Computed values

When unstrained CuSiO3 (dehydrated dioptase, R-3) is measured, the band gap is 3.52 eV (powder, 300 K, UV-VIS reflectance). CuSiO3 (space group Pmma, No. 51) (-2.4% biaxial strain in the (001) plane) was studied in AM05+SOC (remark: not the ground state), where its calculated band gap equals 0.15 eV. MnCo2Ge (space group Fm-3m) (+1% biaxial strain in the (111) plane) was studied in PBEsol, where its cell volume per atom equals 11.5 Å³ per atom. RbGeO (space group I4/mmm) (at 2 GPa) was studied in r2SCAN, where its volume change equals -8.243 %. MgGaF5 (space group P-1, No. 2) was studied in AM05, where its calculated band gap equals 4.19 eV. C2H6N10S2 (space group P-1, No. 2) (+1% biaxial strain in the (001) plane, other dimensions held) was studied in rVV10, where its calculated band gap equals 2.17 eV. VCrPt2 (space group P4/mmm, No. 123) was studied in rev-vdW-DF2 (remark: doubtful: the run may have ended in a false, metastable or unconverged electronic or spin state), where its electronic DOS in a window of about ±0.4 eV centered on the Fermi energy equals 0.993 states/eV per atom, its electron spin polarization in an energy window around E_F equals 14.19 % and its maximum local spin moment equals 0.793 μ_B. Within BEEF-vdW, Zr2MoC2 (space group P-6m2) (on the lattice of Ti2MoC2) is found to have an electronic DOS in a window of about ±0.2 eV centered on the Fermi energy of 0.305 states/eV per atom. Zr3WSe8 (space group R-3m, No. 166) was studied in rVV10 (remark: without LO-TO splitting), where its ω_max(Γ) equals 251 1/cm. Co8TiMn3Ga4 (space group Pm-3m, No. 221) was studied in LDA, where its electronic DOS in a window of about ±0.4 eV centered on the Fermi energy equals 0.640 states/eV per atom, its electron spin polarization in an energy window around E_F equals 56.14 % and its maximum local spin moment equals 2.681 μ_B. In the lab, unstrained SiO2 (quartz, P3121) shows a band gap of 9.0 eV (approximate). Within PBEsol, high quartz (SiO2) (-0.8% uniaxial strain along [0001]) is found to have a calculated band gap of 5.62 eV. Within vdW-DF, Mo3CrAl2C2 (space group P3m1, No. 156) is found to have an electronic DOS in a window of about ±0.2 eV centered on the Fermi energy of 0.643 states/eV per atom. TlZnSbBr6 (space group P312) (on the lattice of TlCdSbBr6) was studied in LDA (remark: doubtful), where its m_e* equals 0.64 m_0. Within r2SCAN, Al5P2AsSb2 (space group R3m, No. 160) is found to have an E_f of -0.45 eV per atom. Within r2SCAN, Nb2MoWPt2Al10 (space group Fmm2, No. 42) (at 5 GPa) is found to have a d_max from W to its first coordination shell of 2.901 Å and a volume change of -2.882 %. Pb2CdBr6 (space group P-31m, No. 162) (-1.5% uniaxial strain along [11-20]) was studied in LDA, where its E_strain equals 0.517 meV/atom and its σ_uniaxial (tensile > 0) equals -0.365 GPa. Pt3ZrTeSe7 (space group P3m1, No. 156) (at 0.5 GPa) was studied in mBEEF, where its electronic DOS in a window of about ±0.4 eV centered on the Fermi energy equals 0.224 states/eV per atom. Within WC, VFeCoPt (space group Pmmm, No. 47) (remark: doubtful) is found to have a calculated band gap of 0.00 eV. Within EAM (force field), Pt2NiCu9 (space group Cmmm, No. 65) (remark: without LO-TO splitting) is found to have an ω_max(Γ) of 284 1/cm. In experiments on ZrW2O8 (P213), the band gap is 4.0 eV. Within HSE06+D3, ZrW2O8 (space group P-3m1, No. 164) is found to have a calculated band gap of 5.04 eV. When Sb2S3 (Pnma) at ambient pressure is measured, the smallest direct gap is 1.72 eV (single crystal, optical absorption). Within TM, Sb2S3 (space group R-3c, No. 167) (at 0.5 GPa) is found to have a calculated direct band gap of 1.197 eV. Within PBEsol, LaNa2BiS4 (space group P-1, No. 2) (-2% uniaxial strain along [001]) is found to have a m_e* of 0.89 m_0. Mn3Fe3PdNi (space group Cmme, No. 67) was studied in PBEsol, where its net magnetic moment μ equals 2.03 μ_B/atom. Within rev-vdW-DF2, Ba5Ga5Sn (space group P-6m2) (+3.6% biaxial strain in the (0001) plane) is found to have an electronic DOS in a window of about ±0.4 eV centered on the Fermi energy of 0.424 states/eV per atom. Ba2Zr2N5 (space group P4/mmm, No. 123) was studied in r2SCAN, where its electronic DOS in a window of about ±0.2 eV centered on the Fermi energy equals 0.620 states/eV per atom. rutile CuF2 (space group P42/mnm, No. 136) was studied in PBEsol+U, where its electronic DOS in a window of about ±0.2 eV centered on the Fermi energy equals 0.518 states/eV per atom. Within LDA, Hf5Fe4Al (space group P4/mmm, No. 123) is found to have a cell volume per atom of 15.1 Å³ per atom. ZrCdAl2 (space group P4/mmm) was studied in r2SCAN+rVV10, where its electronic DOS in a window of about ±0.2 eV centered on the Fermi energy equals 0.246 states/eV per atom and its mean magnitude of the group velocity on the Fermi surface equals 8.331 10⁵ m/s. UV2 (space group Fd-3m, No. 227) (+4.5% uniaxial strain along [001]) was studied in MACE-MPA-0 (machine-learned potential) (remark: without LO-TO splitting), where its ω_max(Γ) equals 227 1/cm. Within r2SCAN, ScPt6Ag (space group P4/mmm, No. 123) (-0.8% biaxial strain in the (001) plane) is found to have an electronic DOS in a window of about ±0.2 eV centered on the Fermi energy of 0.891 states/eV per atom, an E_strain of 1.799 meV/atom and an average in-plane stress (σ_xx + σ_yy)/2 (tensile > 0) of -2.243 GPa. Within MACE-MPA-0 (machine-learned potential), Ta3W2Ni (space group Cmmm, No. 65) is found to have a VRH shear modulus G of 84.14 GPa, an E_VRH of 226.2 GPa, an isotropic Poisson ratio (VRH) of 0.344, a v_L (polycrystal) of 4.644 km s⁻¹, a speed of sound (shear waves, polycrystal) of 2.264 km s⁻¹ and an elastic Debye temperature θ_D of 298.4 K. CsAsCl6 (space group R-3m, No. 166) was studied in PET-MAD-S 1.6 (machine-learned potential) (remark: without LO-TO splitting), where its ω_max(Γ) equals 330 1/cm. Within r2SCAN, Cu5Sn (space group C2/m, No. 12) is found to have a crystallographic density D_x of 9.159 g/cm³, a mean nearest-neighbor separation of 2.598 Å, a cell length a of 4.589 Å, a b-axis length of 8.006 Å, a lattice parameter c of 4.555 Å and a conventional unit cell angle β of 108.9 deg.